Simulation summary

Within SCAN, orthorhombic W<sub>2</sub>MoGe<sub>2</sub>Si<sub>4</sub> (No. 42) is found to have a formation energy of -0.2 eV/atom. hexagonal YZnAl (No. 194) was studied in PET-OMAD-S (machine-learned potential), where its formation energy equals -0.5 eV/atom. Within r2SCAN+SOC, rhombohedral V<sub>3</sub>Ru<sub>3</sub>Ga<sub>2</sub> (No. 160) is found to have a formation energy of -0.4 eV/atom. Within DFT-HSE06, Ba4SbTe2Cl (I4/mmm) is found to have a formation energy of -1.9 eV/atom. Within DFT-r2SCAN, trigonal KNaPH (No. 156) is found to have a formation energy of -0.4 eV/atom. Within DFT-r2SCAN, orthorhombic TiTa<sub>2</sub>Ge<sub>6</sub> (No. 21) is found to have a formation energy of -0.3 eV/atom. Within DFT-HSE06, tetragonal TiRuNi<sub>2</sub>Ge<sub>2</sub> (No. 99) is found to have a formation energy of -0.4 eV/atom. monoclinic ZrHfSe<sub>2</sub>Te<sub>2</sub> (No. 10) was studied in rev-vdW-DF2, where its formation energy equals -1.1 eV/atom. Within r2SCAN+SOC, orthorhombic HfZr<sub>4</sub>In (No. 65) is found to have a formation energy of -0.1 eV/atom. tetragonal Sr<sub>4</sub>CaO<sub>5</sub> (No. 87) was studied in AM05 (remark: doubtful: it includes the strain energy of another functional's geometry), where its formation energy equals -2.7 eV/atom. Within DFT-r2SCAN, C6H7IO3 (P1) (remark: doubtful: it includes the strain energy of another functional's geometry) is found to have a formation energy of -0.2 eV/atom. Within revTPSS, NbWCo4 (F-43m) (remark: doubtful: it includes the strain energy of another functional's geometry) is found to have a formation energy of 0.0 eV/atom. Within WC, tetragonal Fe<sub>6</sub>GaCd (No. 123) (remark: doubtful: it includes the strain energy of another functional's geometry) is found to have a formation energy of 0.1 eV/atom. Within DFT-HSE06, tetragonal ZnS (No. 136) is found to have a formation energy of -0.9 eV/atom. In experiments on ZnS (F-43m), the formation enthalpy is -206.1 kJ/mol. Within DFT (LDA), NaP3O4Br2 (Amm2) (remark: doubtful: it relaxed to a cell whose proportions differ from the given one's by over 8%) is found to have a formation energy of -1.3 eV/atom. orthorhombic TaW<sub>3</sub> (No. 71) was studied in PET-OMAD-S (machine-learned potential), where its formation energy equals -0.1 eV/atom.